Calculated properties

Measurements on K2Au2SnS4 (P-1) find a band gap of 2.78 eV. K2Au2SnS4 in P-1, #2 (after r2SCAN+rVV10 structural relaxation) was studied in QSGW with the vertex, where its calculated band gap equals 3.49 eV. Within HSE06, corrected for spin-orbit coupling, Tl2Ba2CaCu2O8 in I4/mmm is found to have a calculated band gap of 1.33 eV. In experiments on P4O10 (amorphous), the optical gap is 8.6 eV (UV absorption edge). hexagonal P4O10 was studied in r2SCANh, where its calculated band gap equals 7.67 eV. Experimentally, CoB (Pnma) has a band gap of 0 eV (a metal, no gap). Within BEEF-vdW, CoB in Pnma, #62 is found to have a calculated band gap of 0.00 eV. When Cu3SbSe3 (Pnma) is measured, the optical gap is 0.95 eV (roughly, from a Tauc plot for an indirect gap, at room temperature, by optical absorption, on a powder). Cu3SbSe3 in Pnma (on the r2SCAN structure) was studied in PBE0, where its calculated band gap equals 1.96 eV. When DyVO4 (I41/amd) is measured, the optical gap is 3.72 eV (roughly, at an unstated temperature, by diffuse reflectance, on a polycrystal). Within AM05, zircon DyVO4 (remark: 4f levels left out) is found to have a calculated band gap of 2.94 eV. Experiment gives KIO3 (P1) an optical gap of 4.02 eV (single crystal, 298 K, optical absorption edge). Within revPBE+D3, rhombohedral KIO3 in R3m is found to have a calculated band gap of 2.44 eV. In the lab, OsP2 (Pnnm) shows an optical gap of 1.2 eV (ceramic, 298 K, diffuse reflectance). Within QSGW, marcasite-type OsP2 in Pnnm, #58 (structure from r2SCAN relaxation) is found to have a calculated band gap of 1.39 eV. Within MS2, inyoite (CaB3O3(OH)5·4H2O) is found to have a calculated band gap of 5.52 eV. phenacite-type Li2MoO4 was studied in PBE+D3, where its calculated band gap equals 4.38 eV. In experiments on GaTe (C2/m), the band gap is 1.66 eV (298 K). Within B3LYP, alpha-GaTe (remark: it relaxed far from the starting structure) is found to have a calculated band gap of 2.39 eV. In the lab, ZnIn2Te4 (I-4) shows a band gap of 1.4 eV (indirect, photoconductivity). defect chalcopyrite ZnIn2Te4 was studied in r2SCAN0, where its calculated band gap equals 2.63 eV. Measurements on LiZnP (F-43m) find a band gap of 2.04 eV (optical measurement at room temperature). Nowotny–Juza LiZnP was studied in HSE06, where its calculated band gap equals 1.91 eV. Experiment gives CdSnP2 (I-42d) a band gap of 1.17 eV (chalcopyrite). chalcopyrite CdSnP2 (after r2SCAN+rVV10 structural relaxation) was studied in QSGW with the vertex, where its calculated band gap equals 1.20 eV. When CsGeI3 (R3m) is measured, the band gap is 1.6 eV. Within r2SCANh, CsGeI3 in R3m, #160 (after r2SCAN+rVV10 structural relaxation) is found to have a calculated band gap of 1.14 eV. Experimentally, Rb3Ta2AsS11 (Cc) has an optical gap of 2.21 eV (powder, electronic absorption spectroscopy). Rb3Ta2AsS11 in Cc, #9 (after r2SCAN+rVV10 structural relaxation) was studied in PBE0, where its calculated band gap equals 3.49 eV. Within HSE06, tetragonal KO2 is found to have a calculated band gap of 1.95 eV. In the lab, Cs3Sb2Cl9 (P321) shows an optical gap of 2.86 eV (single crystal, 295 K, UV-vis absorption edge). trigonal Cs3Sb2Cl9 in P321, #150 was studied in PBE0, where its calculated band gap equals 3.73 eV. Measurements on CeFe4P12 (Im-3) find a band gap of 0.1 eV (filled skutterudite, NMR). Within HSE06+D3, filled skutterudite CeFe4P12 is found to have a calculated band gap of 0.00 eV. Ag7AsS6 in P213 was studied in RPBE, where its calculated band gap equals 0.63 eV. In experiments on AgCl (Fm-3m), the band gap is 3.2 eV (rock-salt, 300 K, indirect). Within DD-RSH-CAM with spin-orbit coupling, rock-salt AgCl in Fm-3m (on the r2SCAN structure) is found to have a calculated band gap of 3.58 eV. Within RPBE, tetragonal BaC2 in I4/mmm, #139 is found to have a calculated band gap of 1.86 eV. When Ga2Se3 (Cc) is measured, the band gap is 2.04 eV (β, 77 K, indirect, electroabsorption). Within PBE0, monoclinic Ga2Se3 is found to have a calculated band gap of 2.75 eV. In experiments on CdIn2Te4 (I-4), the band gap is 1.2 eV (295 K, photocurrent spectroscopy). defect chalcopyrite CdIn2Te4 in I-4, #82 (after r2SCAN+rVV10 structural relaxation) was studied in G0W0 from r2SCAN, where its calculated band gap equals 1.87 eV.